{"compound": "alpha-sodium cobalt oxide", "system": "-1% (0001) biaxial strain", "method": "PET-MAD-S 1.6+D3(BJ) (machine-learned potential)", "volume [Å³ per atom]": 9.0}
{"compound": "Cd2C3", "space_group": "C2/m", "method": "HSE06 hybrid DFT", "theoretical band gap [eV]": 0.91}
{"compound": "β-silicon nitride", "space_group": "P63/m", "method": "SG4", "volume [Å³ per atom]": 10.4, "experimental value": "volume = 10.42 Å³/atom (diffraction)"}
{"compound": "MgZrN2", "space_group": "R-3m", "system": "-1% (0001) biaxial strain", "method": "r2SCAN meta-GGA", "strain normal to the (0001) plane [%]": 0.373}